Computed values

Compound & Symmetry & experimental value & Theory & Remark & Calculated band gap [eV] \\
\hline
triclinic Ag7 Cd1 Gd1 Se8 Sn3 Te4 & P1 & - & r2SCAN+rVV10 & - & 0.14 \\
pyrochlore Lu2Ge2O7 & Fd-3m & - & DD-RSH-CAM with spin-orbit coupling & - & 6.66 \\
triclinic B5 Ga18 Gd1 N24 & P1 & - & r2SCAN & - & 2.40 \\
corundum-type titanium(III) oxide & - & band gap = 0.2 eV (corundum, optical conductivity) & HSEsol & - & 1.38 \\
orthorhombic Ag1 K2 Sb1 & Cmcm & - & HSE06 & - & 1.69 \\
CaBe3O4 & P-62c & - & HSE06 & - & 5.47 \\
Pr2CuGe6H3 & C2/m & - & r2SCAN & 4f levels left out & 0.00 \\
Ta7MoN8 & P-6m2 & - & r2SCAN & - & 0.00 \\
NiTi2Mo7S18 & Cm & - & r2SCAN & - & 0.00 \\
rhombohedral Ca3 Na1 O6 Ru1 & R-3c & - & HSE06 & - & 2.83 \\
hexagonal ordered LiTa$_{0.5}$Nb$_{0.5}$O$_{2}$ & P-6m2 & - & G0W0 with spin-orbit coupling & - & 2.26 \\
rhombohedral As1 N1 U1 Zn1 & R-3m & - & r2SCAN & - & 0.00 \\
cubic Hf7 N6 O6 Yb1 & Pa-3 & - & HSE06 & - & 0.94 \\
ErAuO2 & R-3m & - & HSE06 & 4f levels left out & 3.54 \\
hexagonal Hf5 N4 Sn2 & P6$_{3}$/mmc & - & r2SCAN & - & 0.00 \\
monoclinic Cs2 Dy1 Lu1 S2 Se2 & Pm & - & HSE06 & 4f levels left out & 2.65 \\
monoclinic Al1 Ir1 Te4 & P2/m & - & HSE06 & - & 0.00 \\
triclinic Al3 Mo4 O20 U1 & P-1 & - & r2SCAN+U & - & 0.71 \\
orthorhombic thallium(III) fluoride (TlF$_{3}$) & Pnma & - & DD-RSH-CAM with spin-orbit coupling & - & 5.46 \\
Pd13Be11Ga2 & Cmmm & - & PBEsol & - & 0.00 \\
orthorhombic Ni3 Pb1 Sn1 & Pnma & - & r2SCAN & - & 0.00 \\
cubic Cs2 O12 Re1 Ta3 & P4$_{3}$32 & - & HSE06 & - & 3.80 \\
TiSiN2 & Pmma & - & HSE06 & - & 1.17 \\
monoclinic Ca3 Te6 Y2 & C2/m & - & r2SCAN+rVV10 & - & 1.35 \\